1. HfTaCSb [P-6m2, #187]: DFT (r2SCAN) volume 16.5 Å³/atom
2. In2Ga2As3Sb [P3m1, #156], -0.8% uniaxial strain along [1-100]: r²SCAN50 volume 25.9 Å³/atom
3. InNbO4 [C2/m]: DFT (r2SCAN) volume 14.3 Å³/atom; vs experiment: InNbO4 (P2/c): volume = 11.96 Å³/atom (diffraction)
4. MgAl2Si2 [P-3m1, #164]: hybrid DFT (HSE06) volume 19.0 Å³/atom
5. Li3SbSe4 [I-42m, #121]: r²SCAN+D3(BJ) volume 24.7 Å³/atom
6. Be2Zn3Se4Te [R3m, #160], -3% biaxial strain in the (11-20) plane: SevenNet-0+D3(BJ) (machine-learned potential) volume 20.7 Å³/atom
7. GeSi3 [I-42d]: DFT (LDA) volume 20.1 Å³/atom
8. V5Al [Cmmm, #65], at 10 GPa: HISS volume 12.7 Å³/atom
9. K2CdCl4 [C2/m, #12]: hybrid DFT (HSE06) volume 28.5 Å³/atom
10. InAl2Sb3 [Imm2, #44]: DFT (r2SCAN) volume 31.2 Å³/atom
11. Ba2ScAuO6 [Fm-3m, #225]: DFT (r2SCAN) volume 13.7 Å³/atom
12. MgCuAgSiSe4 [I-4, #82]: DFT-PBEsol volume 23.0 Å³/atom
13. antifluorite Mg2C, +1.5% biaxial strain in the (001) plane: SevenNet-0+D3(BJ) (machine-learned potential) volume 13.1 Å³/atom
14. LaPdInGa2 [F222, #22]: DFT (r2SCAN) volume 21.0 Å³/atom
15. ZnSe [R3m, #160]: SevenNet-l3i5+D3(BJ) (machine-learned potential) volume 22.8 Å³/atom; vs experiment: ZnSe (F-43m): volume = 22.55 Å³/atom (diffraction)
16. Mg4Zn2GeO8 [I4/mmm, #139]: DFT (LDA) volume 9.9 Å³/atom
17. γ-Mg2SiO4, -3.6% biaxial strain in the (001) plane: DFT (r2SCAN) volume 8.9 Å³/atom; vs experiment: unstrained Mg2SiO4 (Fd-3m): volume = 9.36 Å³/atom (diffraction)
18. Rb2KPdF6 [I4/m, #87]: DFT-PBEsol volume 17.8 Å³/atom
19. Nb4Ir [I4/m, #87]: hybrid DFT (HSE06) volume 16.9 Å³/atom
20. La2GaSi3 [Pmm2]: PET-OMAD-S (machine-learned potential) volume 21.3 Å³/atom
21. Mg2GeSiAs4 [I-4, #82]: DFT-PBEsol volume 23.9 Å³/atom
22. Mn2Rh2BiSb [P-4m2, #115]: SevenNet-l3i5 (machine-learned potential) volume 19.7 Å³/atom
23. CdHgZn2Te4 [P3m1, #156]: DFT (r2SCAN) volume 31.9 Å³/atom
24. Sc2ZrN3 [P-3m1, #164]: DFT-PBEsol volume 11.3 Å³/atom
25. TiSiO4 [P2/c, #13]: r²SCAN+rVV10 volume 8.8 Å³/atom
26. Ti3Mo3Ge2Si [P-62m, #189]: HISS volume 15.1 Å³/atom
27. Ba2AgAu4Bi3 [P-4m2]: PBEsol+D3(BJ) volume 25.8 Å³/atom
28. V4Co4Si3Ge [P-43m, #215]: DFT (r2SCAN) volume 13.1 Å³/atom
29. Cs2LiAlCl6 [Fm-3m, #225]: vdW-DF-cx volume 24.6 Å³/atom
30. Al5P3Sb2 [R3m], -3% biaxial strain in the (10-10) plane: r²SCAN+D3(BJ) volume 22.6 Å³/atom
31. SrCaZnBiAs [Cmc2_1, #36]: r²SCAN+D3(BJ)-ATM volume 27.5 Å³/atom
32. α-Ti [P6_3/mmc, #194], -2% uniaxial strain along [0001]: HISS volume 16.9 Å³/atom; vs experiment: unstrained Ti (P63/mmc): volume = 17.64 Å³/atom (diffraction)